Computed values

In1 O3 Sc1 (space group R32, rhombohedral) (at the lattice parameters of InGaO3) was studied in PBE, where its mean nearest-neighbour distance equals 2.061 Å and its mean distance between the scandium site and the 6 closest atoms equals 2.097 Å. Within PBE+D3(BJ), Hf2 S1 Se3 (space group P3m1, trigonal) is found to have an average volume per atom of 23.6 Å3/atom. Within PBEsol, defect chalcopyrite zinc indium selenide (biaxially strained by +2.25% in the (001) plane, cell otherwise fixed) (remark: doubtful) is found to have a one-third of the trace of the high-frequency dielectric tensor of 7.991 and a long-wavelength index of refraction (isotropic average) of 2.827. Measurements on ZnIn2Se4 (I-4) find an electronic permittivity of 6.84 (film, nanostructure, transmittance and reflectance). Within PBE, Ba7CaZr8O24 (space group Pm-3m) is found to have an a of 8.439 Å, a ρ_calc of 5.845 g/cm³ and a mean nearest-neighbour distance of 2.280 Å. A sheet of TaSnS4 (+1% biaxial strain in its plane) was studied in PBE, where its workfunction equals 5.64 eV. Within LDA, Ta2CSi (space group Pmmn) (at 3 GPa) is found to have an electronic DOS in a window of about ±0.2 eV centered on the Fermi energy of 0.544 states/eV per atom. Within PBEsol, Cd1 F4 Sr1 (space group P4/nmm, tetragonal) is found to have an enthalpy of formation of -3.09 eV atom⁻¹. Within PBEsol, Mg3PAs (space group Cmme) is found to have a computed direct band gap of 0.581 eV. Within HSE03, an atomically thin sheet of Br4 Cr4 O1 S3 (in-plane strain: +1%, biaxial) (remark: doubtful: the step to a band edge, which was taken from another method's bands, may not hold here) is found to have a conduction band minimum below the vacuum level of 5.16 eV. KSnH3 (space group Pm-3m) was studied in PBEsol, where its ρ_calc equals 3.371 g/cm³, its mean nearest-neighbour distance equals 2.325 Å, its a equals 4.295 Å and its mean distance between the tin site and the 6 closest atoms equals 2.147 Å. Ba2 Nb1 O6 Sc1 (space group Amm2, orthorhombic) (at the lattice parameters of ScPb2NbO6) was studied in r²SCAN, where its computed VBM–CBM gap equals 2.06 eV. Within WC, As2 Mg3 O2 Sn2 (space group I4/mmm, tetragonal) is found to have an average volume per atom of 18.0 Å3/atom. Ba1 Ca1 O6 Zr2 (space group Pmm2, orthorhombic) was studied in PBE, where its total (electronic + ionic) dielectric constant equals 40.7. In2GaAlSe6 (space group Cm) was studied in MACE-MPA-0 (machine-learned potential) (remark: without LO-TO splitting), where its highest optical phonon frequency at Γ equals 407 cm⁻¹. Within r2SCAN+rVV10, C5 Pb1 Si5 Sn1 (space group P3m1, trigonal) (remark: doubtful: it includes the strain energy of another functional's geometry) is found to have an enthalpy of formation of -0.15 eV atom⁻¹. Within SevenNet-l3i5 (machine-learned potential), As2 Nb1 P1 Ta2 (space group Pm, monoclinic) is found to have a frequency of the lowest Γ-point optical mode (negative values denote imaginary frequencies) of 62.15 cm⁻¹. Hg3 Zr1 (space group Pm-3m, cubic) was studied in WC, where its average volume per atom equals 21.0 Å3/atom. As measured, it has a volume of 20.79 Å³/atom (diffraction). Al2 Ga3 In1 N6 (space group P3m1, trigonal) (biaxially strained by -1.2% in the (0001) plane) was studied in PBEsol, where its computed VBM–CBM gap equals 0.83 eV. Within optB88-vdW, Be2 Cd1 Hg1 S4 (space group P3m1, trigonal) is found to have an enthalpy of formation of -0.76 eV atom⁻¹. Within PBEsol+D3(BJ), Cd4 Hg1 Se5 (space group I-4m2, tetragonal) (remark: without LO-TO splitting) is found to have a highest optical phonon frequency at Γ of 211 cm⁻¹. Within PBEsol+U, Bi1 K1 O6 Ti2 (space group Pmm2, orthorhombic) is found to have a CBM effective mass of 1.32 m_0. InGaScAlO6 (space group Cm) was studied in mBJ, where its computed VBM–CBM gap equals 4.59 eV. Within HSEsol, cubic lead titanate is found to have a computed VBM–CBM gap of 2.71 eV. Within PBE, barium hexafluorostannate (space group R-3, rhombohedral) (biaxially strained by +1.5% in the (0001) plane, cell otherwise fixed) is found to have a CBM effective mass of 0.64 m_0. Within PBE, Bi1 I4 Li1 (space group Imma, orthorhombic) (biaxially strained by -0.5% in the (001) plane) is found to have a strain energy Es of 0.131 meV per atom and an avg. in-plane stress (+ = tension) of -0.087 GPa. Within SCAN, As2 B1 Sb1 (space group P-3m1, trigonal) is found to have an electronic DOS in a window of about ±0.2 eV centered on the Fermi energy of 0.338 states/eV per atom. Within PBE, L12 Ni3Pd (space group Pm-3m, cubic) (ferromagnetic) is found to have an electronic DOS in a window of about ±0.2 eV centered on the Fermi energy of 1.647 states/eV per atom, an electron spin polarization in an energy window around EF of -80.66 % and a largest local spin magnetic moment μ_spin of 0.785 Bohr magnetons. BC8 silicon was studied in r²SCAN, where its B0 equals 92 GPa. As measured, it has a bulk modulus of 117 GPa (Si-III (bc8), pressure derivative fixed at 5, compression). Al2 As1 P1 (space group P3m1, trigonal) (biaxially strained by +2.4% in the (0001) plane) was studied in GFN1-xTB (tight binding), where its strain energy Es equals 10.88 meV per atom and its avg. in-plane stress (+ = tension) equals 3.218 GPa. F6 Nb1 Sc1 Zr2 (space group Amm2, orthorhombic) (under 1.5 GPa) was studied in PBEsol0, where its computed VBM–CBM gap equals 0.00 eV. Al1 B1 Ga2 Sb4 (space group R3m, rhombohedral) was studied in PET-OMat-S (machine-learned potential), where its C44 equals 27.87 GPa. Within r²SCAN, Al4 Cu1 Ru1 (space group P4/nmm, tetragonal) is found to have an electronic DOS in a window of about ±0.4 eV centered on the Fermi energy of 0.386 states/eV per atom.